DFT results

LiFeSi [Pmmn] (no spin) was studied in DFT-r2SCAN, where its enthalpy of formation equals -0.02 eV per atom.

Zr2YN3 [I4/mmm] was studied in DFT-PBEsol, where its enthalpy of formation equals -1.89 eV per atom.

Within DFT-r2SCAN, Hf2NbC3 [Immm] is found to have an enthalpy of formation of -0.95 eV per atom.

Within r2SCAN+rVV10, In5P3S3 [Pmm2] is found to have an enthalpy of formation of -0.50 eV per atom.

When Zn3P2O8 (phase not stated) is measured, the formation enthalpy is -2892 kJ/mol (298 K). γ-Zn3P2O8 [P2_1/c] was studied in DFT-r2SCAN, where its enthalpy of formation equals -2.13 eV per atom.

Within DFT-r2SCAN, PdTbAs [Pnma] is found to have an enthalpy of formation of -1.33 eV per atom.

Within r2SCAN+rVV10, TbTlCl4 [C2/c] is found to have an enthalpy of formation of -2.17 eV per atom.

LiBa3Os2O9 [P63/mmc] was studied in DFT-r2SCAN, where its enthalpy of formation equals -2.19 eV per atom.

Within HSE06+D3, AlZnON [Pca2_1] is found to have an enthalpy of formation of -1.61 eV per atom.

Within DFT-r2SCAN, Zr3GeO8 [I-42m] is found to have an enthalpy of formation of -3.27 eV per atom.

Measurements on Tb2O3 (Ia-3) find a formation enthalpy of -1866 kJ/mol. Within DFT-r2SCAN, B-type Tb2O3 is found to have an enthalpy of formation of -3.85 eV per atom.

Within r2SCAN+rVV10, SrO3 [Aea2] is found to have an enthalpy of formation of -1.57 eV per atom.

Within DFT-HSE06, SnCu2SeS2 [Cmc2_1] is found to have an enthalpy of formation of -0.42 eV per atom.

Fe10ScSi2 [Immm] was studied in DFT-r2SCAN, where its enthalpy of formation equals -0.19 eV per atom.

hcp Hf [P6_3/mmc] was studied in DFT-r2SCAN, where its enthalpy of formation equals 0.00 eV per atom.

ordered Zr0.25Ti0.75N [R-3m] was studied in DFT-r2SCAN, where its enthalpy of formation equals -1.90 eV per atom.

GaK3F6 [Fm-3m] was studied in r2SCAN+rVV10, where its enthalpy of formation equals -3.07 eV per atom.

ScHo3O6 [Ia-3] was studied in DFT-r2SCAN, where its enthalpy of formation equals -3.90 eV per atom.

Within DFT-HSE06, Be2SnGeP4 [I-4] is found to have an enthalpy of formation of -0.31 eV per atom.

Within DFT-r2SCAN, GaNiTa4 [P4/mcc] is found to have an enthalpy of formation of -0.29 eV per atom.

As measured, Co2MnSn (Fm-3m) has a formation enthalpy of -62.5 kJ/mol (give or take 0.029, at 298 K, by direct synthesis calorimetry). Co2MnSn [Fm-3m] was studied in DFT-r2SCAN, where its enthalpy of formation equals -0.13 eV per atom.

Within DFT-r2SCAN, Hf4InC3 [P63/mmc] is found to have an enthalpy of formation of -0.97 eV per atom.

Zn2BaO3 [Cmc2_1] was studied in HSEsol, where its enthalpy of formation equals -1.98 eV per atom.

Within optB86b-vdW, SiTe [R-3m] is found to have an enthalpy of formation of 0.04 eV per atom.